1. InBi (P4/nmm), biaxial ε∥ = -2.4%, (100) plane: DFT-PBEsol volume 28.7 Å³ per atom; vs experiment: unstrained InBi (P4/nmm): volume = 29.88 Å³/atom (diffraction)
2. CSi₅ (R32), biaxial ε∥ = -1%, (0001) plane: Tersoff (force field) volume 15.6 Å³ per atom
3. W₄SO₇ (R3): vdW-DF2 volume 12.8 Å³ per atom
4. Ba2ZnSeO6 (R-3m): DFT-r2SCAN volume 13.2 Å³ per atom
5. Ba2P2O7 (C2/m): DFT-r2SCAN volume 16.6 Å³ per atom; vs experiment: Ba2P2O7 (Pnma): volume = 16.33 Å³/atom (298 K, diffraction)
6. SnPt₂STe₄Se (Cm): r²SCAN+D3(BJ) volume 25.8 Å³ per atom
7. Ta₄Ir₅P₅ (I-4), pressurized to 6 GPa: DFT-HSE06 volume 17.2 Å³ per atom
8. Ge₄SiC₃ (Pmm2), pressurized to 4 GPa: r²SCAN+rVV10 volume 15.7 Å³ per atom
9. InGa₆As₅P₂ (Imm2): GFN1-xTB (tight binding) volume 23.7 Å³ per atom
10. YRhH6 (R-3m), -1% uniaxial strain along [0001]: DFT-HSE06 volume 8.1 Å³ per atom
11. TiTa₃B₄ (Pmm2), -1.2% uniaxial strain parallel to [001]: PET-OMat-S (machine-learned potential) volume 11.1 Å³ per atom
12. SrPbGe₂O₆ (Fm-3m), +1.5% uniaxial strain parallel to [111]: rVV10 volume 12.0 Å³ per atom
13. PtRh₅Al₆ (Cmmm): DFT-r2SCAN volume 13.4 Å³ per atom
14. Mg₄Hf₄Cu₃AgIn₄ (P-43m): DFT-r2SCAN volume 19.0 Å³ per atom
15. Tl₂TaSCl₅ (I4mm): BLYP volume 31.7 Å³ per atom
16. Ag3AlF8 (C222): PET-MAD-S 1.6 (machine-learned potential) volume 15.2 Å³ per atom